| formula | space group | system | functional | remark | net moment [μB per atom] | expt. |
|---|---|---|---|---|---|---|
| Co3Al2Fe | #164 | - | PBEsol | - | 0.84 | - |
| Heusler Ni2MnSn | Fm-3m | - | RPBE | - | 1.02 | saturation moment per atom 0.995 μB (L2_1 Heusler) |
| Fe2PtPd | I4/mmm | (100) surface, 3.8 Å film | r2SCAN+rVV10 | - | 1.87 | - |
| (010)-oriented LiCoF4 surface | #14 | 7.2 Å thick | PBE+U | not the ground state | 0.67 | - |
| TiVO4 | #65 | - | PBEsol | - | 0.17 | - |
| LaMnAs | P4/nmm | (100) surface, 6.0 Å film | PBEsol | - | 0.41 | - |
| HfVSe4 | P2/m | sheet, 2 layers | PBE+D3(BJ) | - | 0.19 | - |
| CoFe | - | (001) thin film, parent-cubic {110} orientation, thickness of about 8 Å, with replacement of the outermost iron by ruthenium | r2SCAN | - | 1.30 | - |
| (100)-oriented CoCu surface | #12 | 10.1 Å thick | vdW-DF-cx | - | 0.80 | - |
| Ru3Ga | P63/mmc | (0001) surface, 6.5 Å film | RPBE | - | 0.15 | - |
| FeI2 | P-3m1 | sheet, 2 layers | LDA | - | 1.33 | - |
| brucite-type H2FeO2 | - | two-dimensional crystal, 5L | LDA+U | doubtful | 0.80 | - |
| MnS | #139 | - | LDA | - | 1.95 | - |
| (110)-oriented Fe2CoMn surface | #123 | 5.9 Å thick | r2SCAN | - | 2.73 | - |
| MnPS3 | #12 | two-dimensional crystal, 1L | rVV10 | not the ground state | 1.00 | - |
| MnBi2S4 | #166 | two-dimensional crystal, 2L | WC | - | 0.71 | - |
| (100)-oriented Mn2FeGe surface | #40 | 8.2 Å thick | PBEsol | - | 1.28 | - |
| SnMgTiTe4 | #160 | - | r2SCAN | - | 0.05 | - |
| Heusler FeCo2In | Fm-3m | (110) surface, 6.2 Å film | PBEsol | - | 1.33 | - |
| Ni | Fm-3m | - | PBE | - | 0.63 | saturation moment per atom 0.62 μB (experimental value quoted from the CRC Handbook) |
| Ag | - | (111) thin film, thickness ≈ 7 Å, Fe substituted for the outermost Ag | WC | - | 2.10 | - |
| (110)-oriented MnNiAs surface | #216 | 10.0 Å thick | r2SCAN | - | 1.35 | - |
| CeRu2Si2 | I4/mmm | (100) surface, 8.3 Å film | PBEsol | - | 0.04 | - |
| (100)-oriented CoPd surface | #59 | 7.9 Å thick | optB88-vdW | - | 1.10 | - |
| Mn4Fe8Co3Ni | #107 | - | PBEsol | - | 1.95 | - |
| PbCaTiRuO6 | #82 | - | PBE | - | 0.20 | - |
| RhCo | #194 | - | PBEsol | - | 1.09 | - |
| (010)-oriented FeCoB2 surface | #11 | 4.5 Å thick | PBE | - | 0.30 | - |
| (0001)-oriented CrSn2 surface | #180 | 12.4 Å thick | PBEsol | - | 0.97 | - |
| face-centered cubic Co | - | - | TPSS | - | 1.62 | saturation moment per atom 1.7 μB (fcc, bulk phase value) |
| Bi2FeRuO6 | #146 | - | PBEsol | - | 0.40 | - |
| RuCoGeSi | #4 | - | r2SCAN | - | 0.25 | - |